MgInAlO<sub>4</sub> (R3m, rhombohedral) by DFT (r2SCAN) (remark: without LO-TO splitting) => maximum zone-center phonon frequency (no LO-TO splitting) 724 1/cm
Cd<sub>3</sub>Hg<sub>3</sub>Zn<sub>2</sub>Se<sub>8</sub> (Cmm2, orthorhombic), under biaxial strain of +2.4% in the (001) plane by PET-OMat-S (machine-learned potential) (remark: without LO-TO splitting) => maximum zone-center phonon frequency (no LO-TO splitting) 185 1/cm
antiperovskite Co<sub>3</sub>ZnN by DFT-PBE (remark: without LO-TO splitting) => maximum zone-center phonon frequency (no LO-TO splitting) 580 1/cm
MgCdHg<sub>2</sub>Te<sub>4</sub> (Pmm2, orthorhombic) by PET-MAD-S 1.6 (machine-learned potential) (remark: without LO-TO splitting) => maximum zone-center phonon frequency (no LO-TO splitting) 249 1/cm
V2CoNiSi8 (R3m) by SevenNet-l3i5 (machine-learned potential) (remark: without LO-TO splitting) => maximum zone-center phonon frequency (no LO-TO splitting) 477 1/cm
Al2PAs (R3m), at 6 GPa by DFT-PBEsol (remark: without LO-TO splitting) => maximum zone-center phonon frequency (no LO-TO splitting) 453 1/cm
cubic perovskite lanthanum aluminate, under biaxial strain of +4.5% in the (111) plane, other dimensions fixed by PET-MAD-S 1.6 (machine-learned potential) (remark: without LO-TO splitting) => maximum zone-center phonon frequency (no LO-TO splitting) 560 1/cm
LaOs3Si2 (P6/mmm) by PET-OMat-S (machine-learned potential) (remark: without LO-TO splitting) => maximum zone-center phonon frequency (no LO-TO splitting) 427 1/cm
Sn<sub>2</sub>BiNbO<sub>6</sub> (Amm2, orthorhombic) by DFT-PBEsol (remark: without LO-TO splitting) => maximum zone-center phonon frequency (no LO-TO splitting) 780 1/cm
L12 AlPt<sub>3</sub>, in the unit cell of FePt<sub>3</sub> by optB88-vdW (remark: without LO-TO splitting) => maximum zone-center phonon frequency (no LO-TO splitting) 213 1/cm
Co<sub>2</sub>PdNi<sub>4</sub> (R-3m, rhombohedral) by EAM (force field) (remark: without LO-TO splitting) => maximum zone-center phonon frequency (no LO-TO splitting) 308 1/cm
trigonal Ta2WCN2 (P3m1, trigonal) by SevenNet-l3i5 (machine-learned potential) (remark: without LO-TO splitting) => maximum zone-center phonon frequency (no LO-TO splitting) 621 1/cm
MoN (molybdenum mononitride) (P6<sub>3</sub>/mmc, hexagonal) by MACE-MPA-0 (machine-learned potential) (remark: without LO-TO splitting) => maximum zone-center phonon frequency (no LO-TO splitting) 622 1/cm
LiNbO<sub>2</sub> (lithium niobite) (P6<sub>3</sub>/mmc, hexagonal), under biaxial strain of +0.5% in the (0001) plane by WC (remark: without LO-TO splitting) => maximum zone-center phonon frequency (no LO-TO splitting) 695 1/cm
LiRhAl<sub>2</sub> (Fm-3m, cubic), under biaxial strain of +2% in the (001) plane by DFT (r2SCAN) (remark: without LO-TO splitting) => maximum zone-center phonon frequency (no LO-TO splitting) 459 1/cm
InPS<sub>4</sub> (I-4, tetragonal), under biaxial strain of +1.5% in the (100) plane, other dimensions fixed by DFT-PBEsol (remark: without LO-TO splitting) => maximum zone-center phonon frequency (no LO-TO splitting) 539 1/cm
SrFe2ZrO6 (R32) by rigid-ion Morse (force field) (remark: without LO-TO splitting) => maximum zone-center phonon frequency (no LO-TO splitting) 848 1/cm
Ca<sub>2</sub>TiTaO<sub>6</sub> (P4/mmm, tetragonal) by MACE-MPA-0 (machine-learned potential) (remark: without LO-TO splitting) => maximum zone-center phonon frequency (no LO-TO splitting) 625 1/cm
TaCu<sub>2</sub>Al (P4mm, tetragonal) by PET-OMat-S (machine-learned potential) (remark: without LO-TO splitting) => maximum zone-center phonon frequency (no LO-TO splitting) 307 1/cm
Zn<sub>2</sub>STe (R3m, rhombohedral), under biaxial strain of -0.8% in the (0001) plane by Stillinger-Weber (force field) (remark: without LO-TO splitting) => maximum zone-center phonon frequency (no LO-TO splitting) 424 1/cm
YLuCl<sub>6</sub>, ultrathin sheet, +3% in-plane biaxial strain by DFT-PBEsol (remark: without LO-TO splitting) => maximum zone-center phonon frequency (no LO-TO splitting) 282 1/cm
HfTa<sub>2</sub>MoC<sub>4</sub> (R3m, rhombohedral) by PET-MAD-S 1.6 (machine-learned potential) (remark: without LO-TO splitting) => maximum zone-center phonon frequency (no LO-TO splitting) 650 1/cm
spinel ZnSc<sub>2</sub>O<sub>4</sub> by DFT-PBEsol (remark: without LO-TO splitting) => maximum zone-center phonon frequency (no LO-TO splitting) 620 1/cm
Sr2TiIrO6 (P4/mmm) by DFT (LDA) (remark: without LO-TO splitting) => maximum zone-center phonon frequency (no LO-TO splitting) 829 1/cm
CuAu-ordered Ga<sub>2</sub>PAs by GFN1-xTB (tight binding) (remark: without LO-TO splitting) => maximum zone-center phonon frequency (no LO-TO splitting) 294 1/cm
Al6N5Sb (P3m1) by PET-MAD-S 1.6 (machine-learned potential) (remark: without LO-TO splitting) => maximum zone-center phonon frequency (no LO-TO splitting) 827 1/cm
Fe3Ge (Pm-3m) by PET-OMat-S (machine-learned potential) (remark: without LO-TO splitting) => maximum zone-center phonon frequency (no LO-TO splitting) 284 1/cm
CsCl-type ruthenium monosilicide (Pm-3m, cubic), sheared by +1.2% between the [001] and [110] axes by DFT-PBE (remark: without LO-TO splitting) => maximum zone-center phonon frequency (no LO-TO splitting) 235 1/cm
Pt<sub>3</sub>CoSi<sub>4</sub> (Pm, monoclinic) by PET-OMat-S (machine-learned potential) (remark: without LO-TO splitting) => maximum zone-center phonon frequency (no LO-TO splitting) 441 1/cm
AcH<sub>2</sub> (actinium dihydride) (Fm-3m, cubic) by DFT-PBEsol (remark: without LO-TO splitting) => maximum zone-center phonon frequency (no LO-TO splitting) 947 1/cm
SiGe (R-3m) by DFT (LDA) (remark: without LO-TO splitting) => maximum zone-center phonon frequency (no LO-TO splitting) 487 1/cm [measured: Si0.5Ge0.5 (diamond-type random alloy, Fd-3m): highest zone-centre phonon = 490 cm⁻¹ (film, 300 K, Raman scattering)]
TiWCN (Cm) by PET-MAD-S 1.6 (machine-learned potential) (remark: without LO-TO splitting) => maximum zone-center phonon frequency (no LO-TO splitting) 693 1/cm